With rVV10, we obtain for γ′-trinickel aluminide a speed of sound for longitudinal waves of 6.36 km/s, a transverse speed of sound of 3.43 km/s and a Θ$_D$ of 495 K. When it is measured, the Debye temperature is 462 K (from elastic constants, from measured elastic moduli).
With RPBE, we obtain for Ca3Fe2Si3O12 (Ia-3d) an a-axis lattice constant of 12.321 angstrom. In the lab, it shows a = 12.064 Å (293 K, diffraction).
With hybrid DFT (HSE06), we obtain for monoclinic K$_2$Sn$_2$S$_5$ (C2/c, no. 15) a V/N of 26.9 Å3/atom.
Calculations on LuMnO3 (P63cm) with revPBE+D3 yield a single-crystal elastic constant C33 of 334 GPa, a single-crystal elastic constant C44 of 93.5 GPa and a single-crystal elastic constant C66 of 51.7 GPa.
Calculations on rock-salt strontium oxide (Fm$\bar{3}$m, no. 225) with DFT (r2SCAN) yield a single-crystal elastic constant C11 of 183 GPa and a single-crystal elastic constant C33 of 183 GPa. In the lab, it shows a C11 of 170 GPa (rocksalt).
With HSE06 with spin-orbit coupling, we obtain for Ba2B10O17 (P-1) (on the r2SCAN structure) a computed VBM–CBM gap of 7.63 eV.
With PBE+U, we obtain for Na2WO4 (Fd-3m) a V/N of 14.1 Å3/atom. When it is measured, the volume is 13.59 Å³/atom (298 K, diffraction).
With MS2, we obtain for cubic barium hexaboride (BaB$_6$) (Pm$\bar{3}$m, no. 221) a B$_0$ of 155 GPa.